{"formula": "PrAgO", "sg": "P4/nmm", "xc": "PBEsol+U", "net magnetic moment [μB/atom]": 0.67}
{"formula": "GaGeTe (gallium germanium telluride)", "sg": "C2/m", "case": "+2.25% axial strain in the [100] direction", "xc": "PBE0-1/3", "calculated smallest direct gap [eV]": 1.525}
{"formula": "ordered GaSb0.2As0.8", "sg": "I-4m2", "xc": "GFN1-xTB (tight binding)", "elastic constant C44 [GPa]": 32.77, "Poisson's ratio (Hill average)": 0.296, "Vickers hardness (empirical estimate) [GPa]": 4.005, "longitudinal speed of sound in a polycrystal [km/s]": 4.235, "transverse speed of sound in a polycrystal [km/s]": 2.280, "elastic Debye temperature [K]": 259.0}
{"formula": "ordered Sc0.6Al0.4N", "sg": "R-3m", "xc": "HSE06", "calculated band gap [eV]": 1.56}
{"formula": "Cd2HgZn3S6", "sg": "P3m1", "xc": "r²SCAN+SOC", "formation energy [eV/atom]": -0.78}
{"formula": "MgTe", "sg": "R-3m", "case": "+1% uniaxial strain along [11-20]", "xc": "r²SCAN+D3(BJ)", "volume [Å³/atom]": 33.0, "experiment": "unstrained MgTe (P63mc): volume = 33.00 Å³/atom (diffraction)"}
{"formula": "CdIn2SiO6", "sg": "R3", "xc": "MACE-MPA-0+D3(BJ) (machine-learned potential)", "shear modulus (Hill average) [GPa]": 64.93, "Young's modulus (Hill average) [GPa]": 171.9, "elastic constant C11 [GPa]": 295.2, "elastic constant C12 [GPa]": 152.1, "elastic constant C13 [GPa]": 94.22, "elastic constant C33 [GPa]": 222.8}
{"formula": "Mg3Te2Se", "sg": "Immm", "xc": "GGA-PBEsol", "volume [Å³/atom]": 23.9}
{"formula": "Ga3AsSb2", "sg": "P3m1", "case": "at 4 GPa", "xc": "HISS+SOC", "volume [Å³/atom]": 24.9}
{"formula": "LaCu4Pd", "sg": "F-43m", "xc": "HSE06", "formation energy [eV/atom]": -0.33}
{"formula": "CuGa3As2Te2", "sg": "P-4m2", "case": "+1% biaxial strain in the (110) plane, other dimensions held", "xc": "HSE06", "calculated band gap [eV]": 0.82}
{"formula": "Mo4RhPt3", "sg": "Amm2", "xc": "OFR2", "volume [Å³/atom]": 14.8}
{"formula": "Ni2B", "sg": "P63/mmc", "xc": "GGA-PBEsol", "formation energy [eV/atom]": -0.14, "experiment": "Ni2B (tetragonal, I4/mcm): formation enthalpy = -63.8 kJ/mol (298 K)"}
{"formula": "Zr2MoIn", "sg": "P4/mmm", "xc": "GGA-PBEsol", "resistivity times mean free path, ρλ (mean over directions) [10⁻¹⁶ Ω m²]": 14.23, "resistivity times mean free path, ρλ (in the basal plane) [10⁻¹⁶ Ω m²]": 12.85, "resistivity times mean free path, ρλ (along c) [10⁻¹⁶ Ω m²]": 18.14, "Poisson's ratio (Hill average)": 0.335, "longitudinal speed of sound in a polycrystal [km/s]": 4.798, "transverse speed of sound in a polycrystal [km/s]": 2.391}
{"formula": "AgAuSn8", "sg": "C222", "case": "biaxial ε∥ = +2%, (100) plane", "xc": "PET-OMat-S (machine-learned potential)", "volume [Å³/atom]": 26.9}
{"formula": "ordered AlAs0.8Sb0.2", "sg": "R3m", "case": "constrained to the Ga5As4Sb lattice", "xc": "PET-OMAD-S (machine-learned potential)", "remark": "without LO-TO splitting", "highest zone-center phonon frequency [cm-1]": 375}
{"formula": "Heusler NbNi2Ga", "sg": "Fm-3m", "xc": "WC", "density of states within about 0.2 eV of the Fermi level [states/eV per atom]": 0.606, "mean Fermi velocity [10⁵ m/s]": 3.244}
{"formula": "KRuF6 (potassium hexafluororuthenate(V))", "sg": "R-3", "xc": "SevenNet-l3i5 (machine-learned potential)", "lowest optical phonon at the zone centre (negative if imaginary) [cm⁻¹]": 58.44}
{"formula": "K2N3Br", "sg": "P4/mbm", "xc": "HSE06", "calculated smallest direct gap [eV]": 4.999}
{"formula": "Li2MgZnN2", "sg": "R3m", "xc": "PET-MAD-S 1.6+D3(BJ) (machine-learned potential)", "bulk modulus [GPa]": 115}
{"formula": "MgCu2SiSe4", "sg": "I-42m", "xc": "r²SCAN+SOC", "volume [Å³/atom]": 21.9, "experiment": "MgCu2SiSe4 (Pmn21): volume = 21.98 Å³/atom (293 K, diffraction)"}
{"formula": "Al4GaP3Se3", "sg": "Pmm2", "xc": "RS-DDH", "calculated smallest direct gap [eV]": 2.076}
{"formula": "Hf4AuGeC2", "sg": "P-6m2", "xc": "r²SCAN", "remark": "doubtful: the average over energy may be far from the value at the Fermi level itself, and can even change the other way", "density of states within about 0.2 eV of the Fermi level [states/eV per atom]": 0.429}
{"formula": "ScRuCo2C", "sg": "P4/mmm", "case": "biaxial ε∥ = +2%, (001) plane", "xc": "r²SCAN", "strain normal to the (001) plane [%]": -0.787}